Calculated properties

At the HSE06 level, INaSiSr2 (P4mm, tetragonal) (under uniaxial strain of -1% in the [001] direction) shows a calculated direct gap E_g,dir of 0.304 eV. According to HSE06, Cl4Cs6O (R-3c, rhombohedral) (biaxially strained by +2% in the (0001) plane) has a calculated direct gap E_g,dir of 3.006 eV. At the HSE06@PBE level, Be3CdO4 (I-42m, tetragonal) shows a calculated direct gap E_g,dir of 4.644 eV. At the PBEsol0 level, cubic BaO3Ti (Pm-3m, cubic) (shear strain of +1.12% between the [001] and [110] directions) shows a calculated direct gap E_g,dir of 3.797 eV. In the lab, unstrained BaO3Ti (Pm-3m) shows a band gap of 3.41 eV (thermal gap from high-temperature equilibrium conductivity (above 600 C), conductivity minimum vs PO2). According to HSE06@PBE, B3GaIn4N8 (P3m1, trigonal) has a calculated direct gap E_g,dir of 1.128 eV. According to AM05+U, Pb2S3SeZn2 (P3m1, trigonal) (in the unit cell of Cd2Zn2S3Se) has a calculated direct gap E_g,dir of 1.137 eV. According to GGA-PBE, BiClCuSb (R3m, rhombohedral) (1 GPa) has a calculated direct gap E_g,dir of 0.697 eV. According to HSE06, Pb6SSe2Te3 (C2, monoclinic) has a calculated direct gap E_g,dir of 1.038 eV. At the PBE0@PBE level, a freestanding sheet of As2Te3 (biaxial strain ε_∥ = -0.8%) shows a calculated direct gap E_g,dir of 1.790 eV. At the GGA-PBE level, O4SiTi (Cmmm, orthorhombic) shows a calculated direct gap E_g,dir of 1.068 eV. According to GW (G0W0 from PBE), B1 CdS has a calculated direct gap E_g,dir of 2.207 eV. As measured, CdS (P63mc) has a band gap of 2.4 eV (295 K). According to HSE06@PBE, AlIn3O6 (R3, rhombohedral) (biaxially strained by +2% in the (10-10) plane) has a calculated direct gap E_g,dir of 3.410 eV. At the LDA level, CdMgO3Zn (Cm, monoclinic) (biaxially strained by +1.5% in the (001) plane) shows a calculated direct gap E_g,dir of 0.624 eV. At the GW (G0W0 from LDA) level, wurtzite AlN (P63mc) shows a calculated direct gap E_g,dir of 5.917 eV. As measured, AlN (P63mc) has a band gap of 6.2 eV (adamantine, 300 K). According to HSE06@PBE, O2Sr3Te (P-3m1, trigonal) has a calculated direct gap E_g,dir of 1.131 eV. According to GGA-PBE, elpasolite AgCl6Cs2Sb has a calculated direct gap E_g,dir of 2.358 eV. According to GGA-PBEsol, Cd3ZnTe2Se2 (Amm2) (-3.6% uniaxial strain along [001]) has a calculated direct gap E_g,dir of 0.474 eV. At the GW (G0W0 from PBE) level, AlBN2 (P3m1, trigonal) (under uniaxial strain of -1% in the [11-20] direction) shows a calculated direct gap E_g,dir of 6.578 eV. At the r2SCAN+D3(BJ) level, 2H-I2Pb (biaxially strained by -2.25% in the (0001) plane) shows a calculated direct gap E_g,dir of 2.685 eV. Measurements on unstrained I2Pb (hexagonal, P-3m1) find a band gap of 2.32 eV (298 K). At the GW (G0W0 from PBEsol) level, MgO2Zn (R-3m, rhombohedral) (under uniaxial strain of -3% in the [0001] direction) shows a calculated direct gap E_g,dir of 5.046 eV. As measured, MgO2Zn (alloy, P63mc) has a band gap of 4.5 eV (film). At the HSE06@PBE level, ITl (Fm-3m, cubic) (under biaxial strain of +1% in the (001) plane, other dimensions fixed) shows a calculated direct gap E_g,dir of 2.787 eV. Experimentally, unstrained ITl (Cmcm) has a band gap of 2.8 eV. According to GGA-PBEsol, NaCl-type GaN has a calculated direct gap E_g,dir of 2.789 eV. Experimentally, GaN (hexagonal, P63mc) has a band gap of 3.4 eV. At the GW (G0W0 from PBE) level, β-ClCs shows a calculated direct gap E_g,dir of 7.656 eV. In the lab, ClCs (Pm-3m) shows a band gap of 8.1 eV. At the HSE06@PBE level, GaO4Sb (P3_121, trigonal) shows a calculated direct gap E_g,dir of 3.854 eV.